Calculated properties

Within GGA-PBEsol, FePtPdNi (Pmm2) ((100) biaxial strain, ε = -1.2%) is found to have a magnetic moment of 1.17 μB/atom.
ScO$_{2}$ (scandium dioxide) (C2/m) (ε$_{biax}$ = +2.4% in the (001) plane, all other strains zero) was studied in SevenNet-l3i5+D3(BJ) (machine-learned potential), where its energy relative to the unstrained cell equals 13.74 meV/atom and its mean in-plane stress, positive in tension equals 8.202 GPa.
Ca$_{4}$SbAsBr$_{2}$ (I$\bar{4}$m2) was studied in AM05, where its volume equals 29.2 Å³/atom.
Within DD-r²SCANH, Sr2SnH8 (C2/m) (-2% biaxial strain in the (001) plane) is found to have a calculated smallest direct gap of 4.531 eV.
C$_{4}$H$_{12}$Si (Pnma) (under 2 GPa pressure) was studied in HSE06+D3, where its volume equals 7.9 Å³/atom.
Within r²SCAN, ZrNiGe (Pnma) (uniaxial strain ∥ [010]: +2%, transverse dimensions constant) is found to have a calculated band gap of 0.00 eV.
Within r²SCAN, CoPd$_{4}$Ni$_{2}$Cu (P4mm) (ε$_{biax}$ = +2% in the (001) plane, all other strains zero) is found to have a density of states within about 0.2 eV of the Fermi level of 1.000 states/eV per atom, a spin polarisation near the Fermi level of -69.11 %, a largest spin moment on one atom of 2.249 μB, an energy relative to the unstrained cell of 12.00 meV/atom and a mean in-plane stress, positive in tension of 6.835 GPa.
VMo2S4 (C2/m) was studied in HSE, where its calculated band gap equals 0.00 eV.
Within DFT-LDA, YScSn6 (P4/mmm) is found to have a density of states within about 0.2 eV of the Fermi level of 0.592 states/eV per atom.
Within r²SCAN, V$_{2}$Cu$_{3}$Ni$_{3}$ (Pmmm) is found to have a formation energy of 0.05 eV/atom.
Within r²SCAN+rVV10, La4CoBiSb (Amm2) (+3% uniaxial strain along [100], other dimensions held) is found to have a density of states within about 0.2 eV of the Fermi level of 0.666 states/eV per atom, an energy relative to the unstrained cell of 9.196 meV/atom and a uniaxial stress, positive in tension of 3.113 GPa.
Mg$_{2}$AgAuSe$_{4}$ (Cmmm) was studied in r²SCAN, where its formation energy equals -0.68 eV/atom.
WN (tungsten mononitride) (Pnma) was studied in GGA-PBEsol, where its elastic Debye temperature equals 582.9 K.
Within PET-OMAD-S (machine-learned potential), Mg$_{2}$Sn$_{4}$CN (P$\bar{3}$m1) is found to have a shear modulus (Hill average) of 24.30 GPa, a Young's modulus (Hill average) of 63.32 GPa, an elastic constant C11 of 111.5 GPa, an elastic constant C12 of 40.40 GPa, an elastic constant C13 of 33.83 GPa and an elastic constant C33 of 63.27 GPa.
In experiments on Y3Ni (Pnma), the band gap is 0 eV (metallic, no gap). Y$_{3}$Ni (Cmcm) was studied in N12, where its calculated band gap equals 0.00 eV.
MnFe$_{2}$Ni$_{8}$ (C2/m) was studied in TM (remark: doubtful: it includes the strain energy of another functional's geometry), where its formation energy equals -0.07 eV/atom.
Ca$_{2}$Cd$_{4}$Zn$_{3}$Ga (P$\bar{4}$m2) was studied in MACE-MPA-0 (machine-learned potential), where its formation energy equals -0.20 eV/atom.
Be$_{2}$CdTe$_{3}$ (I4/mmm) was studied in GGA-PBEsol, where its density of states within about 0.2 eV of the Fermi level equals 0.350 states/eV per atom.
Mn$_{2}$CuIn (F$\bar{4}$3m) was studied in DFT-LDA, where its magnetic moment equals 0.07 μB/atom.
ZrAu$_{2}$Al (P6$_{3}$/mmc) ((0001) biaxial strain, ε = -1.6%) was studied in HSE, where its density of states within about 0.2 eV of the Fermi level equals 0.403 states/eV per atom.
Cs$_{2}$CuAuCl$_{6}$ (I4/mmm) was studied in r²SCAN, where its bulk modulus equals 17 GPa.
ZnCo$_{2}$Cr$_{2}$O$_{8}$ (P2$_{1}$) was studied in PBE+U, where its calculated gap between filled and empty bands at the mesh's k-points, which can be wider than the band gap (0 if under 0.1 eV) equals 0.20 eV.
Hf$_{3}$Fe$_{4}$Ga (R$\bar{3}$m) was studied in rVV10, where its density of states within about 0.2 eV of the Fermi level equals 1.021 states/eV per atom.
Within DFT-LDA, Co$_{2}$RuSi$_{2}$ (R3m) is found to have a magnetic moment of 0.16 μB/atom.